Q: What does LDA give for a Zn-on-Al substitution in B2 NiAl (6.25% Zn)?
A: The D(E) averaged from about 0.4 eV below to about 0.4 eV above EF is 0.454 states/eV per atom.

Q: What does vdW-DF3-opt1 give for intermetallic Zr4InBi [Cmmm]?
A: The D(E) averaged from about 0.4 eV below to about 0.4 eV above EF is 0.945 states/eV per atom.

Task: estimate the LDA (VWN) result for an Au-on-Pd substitution in B2 PdAl (1 in 16).
Answer: D(E) averaged from about 0.4 eV below to about 0.4 eV above EF 0.330 states/eV per atom

Q: What does r2SCAN give for intermetallic PtPdAg14 [Amm2]?
A: The D(E) averaged from about 0.4 eV below to about 0.4 eV above EF is 0.294 states/eV per atom.

Task: estimate the PBEsol result for a neutral Ir vacancy in intermetallic Mg4IrCu3 [P4/mmm] (32-atom cell).
Answer: D(E) averaged from about 0.4 eV below to about 0.4 eV above EF 0.357 states/eV per atom

Q: What does r²SCAN+rVV10 give for a neutral Fe vacancy in intermetallic MnFe2CoNi8 [P4/mmm] (48-atom cell)?
A: The D(E) averaged from about 0.4 eV below to about 0.4 eV above EF is 0.620 states/eV per atom, the spin polarization P close to the Fermi level is -49.50 %, the total magnetic moment per cell is 63.8 μ_B and the largest on-site spin moment is 3.547 μ_B.

Task: estimate the LDA result for RuO2 [P42/mnm].
Answer: D(E) averaged from about 0.4 eV below to about 0.4 eV above EF 0.665 states/eV per atom

Q: What does r²SCAN+SOC give for intermetallic Sc4ZrAg3 [P4/mmm]?
A: The D(E) averaged from about 0.4 eV below to about 0.4 eV above EF is 0.998 states/eV per atom.

Task: estimate the PBEsol result for a Sr-on-Cd substitution in rock salt CdSe (1 in 16).
Answer: D(E) averaged from about 0.4 eV below to about 0.4 eV above EF 0.337 states/eV per atom

Q: What does optB88-vdW give for lanthanum orthoferrite (LaFeO3)?
A: The D(E) averaged from about 0.4 eV below to about 0.4 eV above EF is 0.605 states/eV per atom, the spin polarization P close to the Fermi level is -52.89 % and the largest on-site spin moment is 3.234 μ_B.
Measurements on it find an ordered moment of 3.77 μB (powder, for Fe, time-of-flight neutron diffraction).

Q: What does HSE06 give for Nb2V3Al [R-3m]?
A: The D(E) averaged from about 0.4 eV below to about 0.4 eV above EF is 0.788 states/eV per atom.

Q: What does rVV10 give for a Br-on-S substitution (site 1 of 5) in S5 Sn3 Te3 Zr1 [P3m1] (1 in 15)?
A: The D(E) averaged from about 0.4 eV below to about 0.4 eV above EF is 0.365 states/eV per atom.

Q: What does r2SCAN give for an I-on-Te substitution (site 1 of 2) in As1 Bi3 Sc8 Te4 [R-3m] (1 in 8)?
A: The D(E) averaged from about 0.4 eV below to about 0.4 eV above EF is 0.531 states/eV per atom.

Q: What does HISS give for the platinum nickel silicide PtNi2Si3 [R3m]?
A: The D(E) averaged from about 0.4 eV below to about 0.4 eV above EF is 0.306 states/eV per atom.

Task: estimate the HSE06 result for a neutral N vacancy (site 3 of 4) in Al3 As1 N2 [P3m1] (36-atom cell).
Answer: D(E) averaged from about 0.4 eV below to about 0.4 eV above EF 0.144 states/eV per atom

Q: What does HISS give for intermetallic Mg2Rh2Al [P4/mbm]?
A: The D(E) averaged from about 0.4 eV below to about 0.4 eV above EF is 0.198 states/eV per atom.